First-principles data

* La2Pt4ZnAg3 [C222], -2% biaxial strain in the (100) plane: DFT-PBEsol lowest optical phonon at the zone centre (negative if imaginary) 33.07 cm⁻¹
* SnAg2MgS4 [I-42m]: DFT (r2SCAN) electron effective mass 0.20 m_e
* YInO3 [Pnma], +1.6% biaxial strain in the (010) plane, other dimensions held: DFT-PBEsol (remark: without LO-TO splitting) highest zone-center phonon 575 cm-1 [experimental value: unstrained YInO3 (P63cm): highest zone-centre phonon = 611 cm⁻¹ (powder, 295 K, Raman)]
* GaZn2Ru [P63/mmc]: hybrid DFT (HSE06) density of states within about 0.2 eV of the Fermi level 0.294 states/eV per atom
* InAsO4 [Cmcm]: DFT-PBEsol bulk modulus 77 GPa
* Sn3La6O2 [I4/mmm]: DFT-PBEsol formation energy -1.55 eV/atom
* Ba4BiAsO8 [Cmmm], -1.5% uniaxial strain along [100]: MACE-MPA-0 (machine-learned potential) volume 17.4 Å³/atom
* ordered InP0.75As0.25 [P3m1]: PET-OMat-S (machine-learned potential) volume 27.2 Å³/atom
* Al6SbAs5 [Cm]: DFT (r2SCAN) (remark: doubtful: the gap is so narrow that the bands may be inverted) hole mass (harmonic mean over directions) 0.212 m_e
* V3C2N [Immm], (001) biaxial strain, ε = +0.5%: hybrid DFT (HSE06) lowest optical phonon at the zone centre (negative if imaginary) -174.6 cm⁻¹
* Al2VZr [I4/mmm], lattice parameters set to TiVAl2 values: OFR2 density of states within about 0.2 eV of the Fermi level 0.561 states/eV per atom, mean Fermi velocity 4.181 10⁵ m/s
* ZrNbMoPd [F-43m]: DFT (r2SCAN) density of states within about 0.2 eV of the Fermi level 0.790 states/eV per atom, mean Fermi velocity 3.762 10⁵ m/s, Drude plasma energy (mean over directions) 4.420 eV, resistivity times mean free path, ρλ (mean over directions) 10.37 10⁻¹⁶ Ω m²
* Rh2TiY [P4/mmm]: hybrid DFT (HSE06) volume 17.1 Å³/atom
* orthorhombic PtSi [Pnma]: hybrid DFT (HSE06) calculated band gap 0.00 eV [experimental value: band gap = 0 eV (B31, a metal, no gap)]
* SrNi2Al9 [P6/mmm]: PET-OMat-S (machine-learned potential) volume 17.7 Å³/atom
* perovskite TaKO3: hybrid DFT (HSE06) calculated band gap 3.57 eV [experimental value: band gap = 3.6 eV (n-type)]
* GaAlAsSb [Pmm2], -2.4% biaxial strain in the (001) plane, other dimensions held: DFT (r2SCAN) mean distance to the nearest neighbour 2.488 Å, shortest distance from Sb to its first shell of neighbours 2.581 Å, longest distance from Sb to its first shell of neighbours 2.599 Å
* Na5Sn2 [R-3m]: hybrid DFT (HSE06) formation energy -0.19 eV/atom
* MoTiGe2Si2 [Amm2], +2% [001] uniaxial strain, lateral dimensions fixed: CHGNet 0.3.0 (machine-learned potential) energy relative to the unstrained cell 3.098 meV/atom, uniaxial stress, positive in tension 2.829 GPa
* Be4TeO3 [P-43m]: hybrid DFT (HSE06) (remark: doubtful: it includes the strain energy of another functional's geometry) energy of mixing from BeTe and BeO in the F-43m structure 796.6 meV/atom
* MgThBr6 [C2/m]: rVV10 (remark: without LO-TO splitting) highest zone-center phonon 239 cm-1
* Ga3AuSc3Si2 [P-62m]: DFT-PBEsol resistivity at 300 K 70.2 μΩ cm
* chalcopyrite ZnGeAs2, (110) biaxial strain, ε = +3.6%: DFT (r2SCAN) volume 23.8 Å³/atom [experimental value: unstrained ZnGeAs2 (I-42d): volume = 22.40 Å³/atom (diffraction)]
* LaY2Tl3Se6 [C2/m]: hybrid DFT (HSE06) (remark: doubtful: it includes the strain energy of another functional's geometry) energy of mixing from LaTlSe2 and YTlSe2 in the R-3m structure 4.273 meV/atom
* Pt3Y2Ca [P4/mmm]: DFT-PBEsol density of states within about 0.2 eV of the Fermi level 0.461 states/eV per atom, shear modulus (Hill average) 36.60 GPa, Young's modulus (Hill average) 97.51 GPa, elastic constant C11 138.4 GPa, elastic constant C12 82.22 GPa, elastic constant C13 72.95 GPa
* InAg2NaCl6 [R3], (0001) biaxial strain, ε = -3%: DFT (r2SCAN) volume 23.8 Å³/atom
* CoPtNi2GeSi [P4mm]: DFT (LDA) density of states within about 0.4 eV of the Fermi level 0.680 states/eV per atom
* NiAsSe [Pmn21]: SevenNet-0 (machine-learned potential) volume 17.4 Å³/atom [experimental value: NiAsSe (P213): volume = 16.66 Å³/atom (diffraction)]
* CdAg2GeS4 [I-42m]: DFT (r2SCAN) lattice constant a 5.608 Å, lattice constant c 11.71 Å, density 4.771 g/cm³, mean distance to the nearest neighbour 2.354 Å, mean distance from S to its 4 nearest neighbours 2.471 Å [experimental value: CdAg2GeS4 (orthorhombic, Pmn2_1, Pmn21): density = 4.8334 g/cm³ (X-ray density)]
* PtTiZr2 [P4/mmm]: DFT-PBEsol elastic constant C13 111.3 GPa, elastic constant C33 175.6 GPa, elastic constant C44 68.98 GPa, Poisson's ratio (Hill average) 0.331, longitudinal speed of sound in a polycrystal 4.730 km/s, transverse speed of sound in a polycrystal 2.376 km/s
* SrCa2O3 [P-3m1], at 6 GPa: DSH calculated smallest direct gap 6.936 eV
* Ti2Na2RbCsO6 [Amm2], uniaxial strain ε = +3.6% along [100]: DFT-PBEsol volume 15.5 Å³/atom